{"formula": "GaSe", "sg": "P-6m2", "case": "holes", "xc": "HSE06 + spin-orbit coupling", "Seebeck coefficient at 600 K (doping 1e+18 per cm³) [μV/K]": 522, "Seebeck coefficient at 600 K (doping 1e+19 per cm³) [μV/K]": 326, "Seebeck coefficient at 600 K (doping 1e+20 per cm³) [μV/K]": 146, "Seebeck coefficient at 600 K (doping 1e+21 per cm³) [μV/K]": 16}
{"formula": "tin tantalum vanadium oxide (SnTaV3O12)", "sg": "R3c, rhombohedral", "xc": "HSE", "electronic permittivity": 3.51, "refractive index": 1.87, "birefringence": 0.049, "reflectance below the gap": 0.093, "electronic polarisability [Å³ per formula unit]": 31.3}
{"formula": "MnSbSe2I", "sg": "C2/m", "xc": "r²SCAN+rVV10 and HSE06", "highest polar longitudinal frequency [cm-1]": 231}
{"formula": "strontium magnesium phosphide (Sr2Mg2P3)", "sg": "C2/m, monoclinic", "case": "holes in the valence band", "xc": "HSE06 + spin-orbit coupling", "Seebeck coefficient at 300 K (doping 1e+18 per cm³) [μV/K]": 502, "Seebeck coefficient at 300 K (doping 1e+19 per cm³) [μV/K]": 307, "Seebeck coefficient at 300 K (doping 1e+20 per cm³) [μV/K]": 132, "Seebeck coefficient at 300 K (doping 1e+21 per cm³) [μV/K]": 13}
{"formula": "Pt3Ge", "sg": "I4/mcm", "case": "holes", "xc": "HSE06 + spin-orbit coupling", "highest power factor over relaxation time (300 K) [×10¹⁰ W/(m K² s)]": 27, "highest power factor over relaxation time (600 K) [×10¹⁰ W/(m K² s)]": 54, "highest power factor over relaxation time (900 K) [×10¹⁰ W/(m K² s)]": 50}
{"formula": "ordered Sr0.25Ca0.75Se", "sg": "P4/mmm, tetragonal", "case": "T/K = 300", "xc": "r²SCAN+rVV10", "cubic forces at classical thermal displacements percent of harmonic": 18, "four phonon percent of heat carrying phonons scattering": 11, "tunnelling percent of conductivity": 2}
{"formula": "BaGa2SiS6", "sg": "P1", "case": "at 600 K", "xc": "r²SCAN", "median free path (heat carriers) [nm]": 8.1, "median speed (heat carriers) [km/s]": 2.1, "median lifetime (heat carriers) [ps]": 3.4}
{"formula": "zinc tin sulfide (Zn2SnS4)", "sg": "I-42m, tetragonal", "xc": "r²SCAN", "rms displacement at 298 K (Zn, c) [Å]": 0.112, "rms displacement at 298 K (Zn, perpendicular to c) [Å]": 0.108, "rms displacement at 298 K (Sn, c) [Å]": 0.086, "rms displacement at 298 K (Sn, perpendicular to c) [Å]": 0.102, "rms displacement at 298 K (S, c) [Å]": 0.103, "rms displacement at 298 K (S, perpendicular to c) [Å]": 0.101}
{"formula": "Ca4Al6O12(SO4)", "sg": "I-4", "xc": "r²SCAN", "electronic permittivity": 2.47, "ionic permittivity": 4.81, "refractive index": 1.57, "birefringence": 0.001, "reflectance below the gap": 0.050, "electronic polarisability [Å³ per formula unit]": 31.2, "experimental value": "Ca4Al6O12(SO4) (cubic): refractive index = 1.568"}
{"formula": "tetragonal Ag2CdI4", "sg": "I-42m, tetragonal", "xc": "r²SCAN+rVV10", "rms displacement along one axis at 0 K (Ag) [Å]": 0.061, "rms displacement along one axis at 0 K (Cd) [Å]": 0.053, "rms displacement along one axis at 0 K (I) [Å]": 0.051}
{"formula": "yttrium aluminum oxide (YAl3O6)", "sg": "C2/c, monoclinic", "xc": "r²SCAN", "rms displacement at 298 K (Y, a) [Å]": 0.066, "rms displacement at 298 K (Y, b) [Å]": 0.058, "rms displacement at 298 K (Y, c) [Å]": 0.060, "rms displacement at 298 K (Al, a) [Å]": 0.059, "rms displacement at 298 K (Al, b) [Å]": 0.061, "rms displacement at 298 K (Al, c) [Å]": 0.061}
{"formula": "Sc2(SeO3)(SeO4)(TeO3)", "sg": "P2_1/c, monoclinic", "case": "T/K = 300", "xc": "r²SCAN", "cubic forces at classical thermal displacements percent of harmonic": 16, "four phonon percent of heat carrying phonons scattering": 31, "tunnelling percent of conductivity": 49}
{"formula": "BiIn2TaO8", "sg": "Cmmm", "case": "at 300 K", "xc": "r²SCAN", "frequency below which heat is carried in 100 nm grains (50%) [cm-1]": 94, "frequency below which heat is carried in 100 nm grains (90%) [cm-1]": 230}
{"formula": "KAg2SbS4", "sg": "I-42m, tetragonal", "xc": "r²SCAN+rVV10", "volume [Å³ per atom]": 24.6, "experimental value": "volume = 25.01 Å³/atom (diffraction)"}
{"formula": "lithium tantalum oxide (Li3TaO4)", "sg": "Pmn2_1, orthorhombic", "xc": "r²SCAN", "highest polar longitudinal frequency [cm-1]": 859}
{"formula": "YCuZrS4", "sg": "Imma", "xc": "r²SCAN", "volume [Å³ per atom]": 21.7}
{"formula": "chalcopyrite AgInTe2", "case": "electron carriers", "xc": "HSE06 + spin-orbit coupling", "Seebeck coefficient at 900 K (doping 1e+18 per cm³) [μV/K]": -332, "Seebeck coefficient at 900 K (doping 1e+19 per cm³) [μV/K]": -162, "Seebeck coefficient at 900 K (doping 1e+20 per cm³) [μV/K]": -77}
{"formula": "copper beryllium gallium selenide (CuBeGaSe3)", "sg": "Cm, monoclinic", "xc": "HSE06 + spin-orbit coupling", "undoped conductivity over relaxation time (best conducting, 900 K) [×10¹⁸ per Ω m s]": 0.00019, "undoped conductivity over relaxation time (second, 900 K) [×10¹⁸ per Ω m s]": 8.9e-05, "undoped conductivity over relaxation time (third, 900 K) [×10¹⁸ per Ω m s]": 5.3e-05}
{"formula": "Mg2BN2Br", "sg": "C2/c, monoclinic", "xc": "r²SCAN", "rms displacement along one axis at 298 K (Mg) [Å]": 0.103, "rms displacement along one axis at 298 K (B) [Å]": 0.088, "rms displacement along one axis at 298 K (N) [Å]": 0.088, "rms displacement along one axis at 298 K (Br) [Å]": 0.120}
{"formula": "yttrium scandium indium sulfide (Y2ScInS6)", "sg": "R3, rhombohedral", "case": "T/K = 600", "xc": "r²SCAN", "lattice thermal conductivity (a) [W/(m K)]": 1.3, "lattice thermal conductivity (b) [W/(m K)]": 1.3, "lattice thermal conductivity (c) [W/(m K)]": 1.4}
{"formula": "V2OF5", "sg": "P1", "xc": "r²SCAN+U and HSE06", "remark": "signs depend on the cell's orientation", "piezoelectric stress coefficient (e11) [C/m²]": -0.02, "piezoelectric stress coefficient (e12) [C/m²]": 0.03, "piezoelectric stress coefficient (e13) [C/m²]": 0.07, "piezoelectric stress coefficient (e14) [C/m²]": -0.06, "piezoelectric stress coefficient (e15) [C/m²]": -0.07, "piezoelectric stress coefficient (e16) [C/m²]": -0.05}
{"formula": "magnesium indium tin oxide (MgIn2SnO6)", "sg": "R3, rhombohedral", "xc": "r²SCAN", "remark": "without LO-TO splitting", "top optical phonon [cm⁻¹]": 636}
{"formula": "Rb3(B12H12)I", "sg": "R-3m, rhombohedral", "xc": "r²SCAN", "electronic permittivity": 2.89, "ionic permittivity": 4.01, "refractive index": 1.70, "birefringence": 0.005, "reflectance below the gap": 0.067, "electronic polarisability [Å³ per formula unit]": 33.1}
{"formula": "SnSiP3", "sg": "Pnma, orthorhombic", "xc": "r²SCAN + spin-orbit coupling", "remark": "The undoped crystal's own electrons and holes change the coefficient by 10 μV/K or more up to 10²¹ per cm³ at 300 K, up to 10²¹ at 600 K and up to 10²¹ at 900 K, and the second set's often at heavier doping and lower temperature too. Those values, of which some even have their sign reversed, hang on the overlap, and on giving electrons and holes the same relaxation time. r2SCAN can close a real gap. HSE06 gives these bands no gap", "undoped conductivity over relaxation time (c, 300 K) [×10¹⁸ per Ω m s]": 140, "undoped conductivity over relaxation time (c, 600 K) [×10¹⁸ per Ω m s]": 140, "undoped conductivity over relaxation time (c, 900 K) [×10¹⁸ per Ω m s]": 140}
{"formula": "hexagonal GeSe", "xc": "r²SCAN+rVV10", "volume [Å³ per atom]": 23.7, "experimental value": "GeSe (Pnma): volume = 22.91 Å³/atom (diffraction)"}
{"formula": "silver mercury indium sulfide (AgHg2InS4)", "sg": "Cm, monoclinic", "xc": "HSE06 + spin-orbit coupling", "undoped Seebeck coefficient (best conducting, 600 K) [μV/K]": -231, "undoped Seebeck coefficient (best conducting, 900 K) [μV/K]": -155, "undoped Seebeck coefficient (second, 600 K) [μV/K]": -578, "undoped Seebeck coefficient (second, 900 K) [μV/K]": -398, "undoped Seebeck coefficient (third, 600 K) [μV/K]": -548, "undoped Seebeck coefficient (third, 900 K) [μV/K]": -380}
{"formula": "VO(PO4)", "sg": "P4/n, tetragonal", "case": "T/K = 600", "xc": "r²SCAN+rVV10", "median free path (heat carriers) [nm]": 4.5, "median speed (heat carriers) [km/s]": 3.1, "median lifetime (heat carriers) [ps]": 1.4}
{"formula": "Ag5Cu2F12", "sg": "C2/m", "xc": "r²SCAN", "remark": "has imaginary modes", "most imaginary phonon frequency [cm-1]": -122}
{"formula": "NbSiSb", "sg": "P4/nmm", "xc": "r²SCAN + spin-orbit coupling", "remark": "The undoped crystal's own electrons and holes change the coefficient by 10 μV/K or more up to 10²¹ per cm³ at 300 K, up to 10²¹ at 600 K and up to 10²¹ at 900 K, and the second set's often at heavier doping and lower temperature too. Those values, of which some even have their sign reversed, hang on the overlap, and on giving electrons and holes the same relaxation time. HSE06 gives these bands no gap", "undoped conductivity over relaxation time (a, 300 K) [×10¹⁸ per Ω m s]": 100, "undoped conductivity over relaxation time (a, 600 K) [×10¹⁸ per Ω m s]": 100, "undoped conductivity over relaxation time (a, 900 K) [×10¹⁸ per Ω m s]": 110, "undoped conductivity over relaxation time (c, 300 K) [×10¹⁸ per Ω m s]": 95, "undoped conductivity over relaxation time (c, 600 K) [×10¹⁸ per Ω m s]": 96, "undoped conductivity over relaxation time (c, 900 K) [×10¹⁸ per Ω m s]": 97}
{"formula": "ordered Mg0.5Hg0.5SiAs2", "sg": "I-4, tetragonal", "xc": "r²SCAN", "remark": "without LO-TO splitting", "top optical phonon [cm⁻¹]": 388}
{"formula": "ordered Hf0.5Zr0.5O2", "sg": "P-1, triclinic", "case": "holes in the valence band", "xc": "HSE06 + spin-orbit coupling", "Seebeck coefficient at 900 K (doping 1e+18 per cm³) [μV/K]": 786, "Seebeck coefficient at 900 K (doping 1e+19 per cm³) [μV/K]": 588, "Seebeck coefficient at 900 K (doping 1e+20 per cm³) [μV/K]": 390, "Seebeck coefficient at 900 K (doping 1e+21 per cm³) [μV/K]": 193}
{"formula": "pyrite-type CdSe2", "xc": "r²SCAN+rVV10", "remark": "without LO-TO splitting", "top optical phonon [cm⁻¹]": 272}